Computed values

| Crystal | Space group | Case | experiment | Method | Average volume per atom [Å³/atom] |
|---|---|---|---|---|---|
| cesium potassium aluminum chloride (Cs2KAlCl6) | Fm-3m | - | - | MACE-MPA-0 (machine-learned potential) | 32 |
| GaBP2 | P3m1 | +3% biaxial strain in the (0001) plane | - | PET-OMAD-S+D3(BJ) (machine-learned potential) | 16 |
| ordered In0.4Al0.6P | I-4m2 | at 1 GPa | - | GFN1-xTB (tight binding) | 23 |
| ordered PtSi0.25Ge0.75 | Pmm2 | - | - | LDA | 19 |
| BaCdCu intermetallic | P-6m2 | - | - | LDA | 26 |
| hafnium tin antimonide (Hf2SnSb3) | P-4m2 | - | - | rev-vdW-DF2 | 24 |
| Cd2ZnPd3Mg3Ba3 | Cm | - | - | MACE-MPA-0 (machine-learned potential) | 29 |
| wurtzite CdS | - | +2% uniaxial strain along [11-20] | unstrained CdS (P63mc): volume 25.12 Å³/atom (diffraction) | PET-OMAD-S (machine-learned potential) | 25 |
| ordered Hg0.25Zn0.75S | Cm | at 2 GPa | - | Stillinger-Weber (force field) | 21 |
| ordered Hg0.2Zn0.8S0.2Se0.8 | R3m | - | - | PBEsol | 23 |
| niobium molybdenum oxide (Nb2MoO8) | P1 | +0.8% biaxial strain in the (001) plane | - | LDA | 14 |
| ordered Sr0.2Ca0.8O | C2/m | - | - | rigid-ion Morse (force field) | 14 |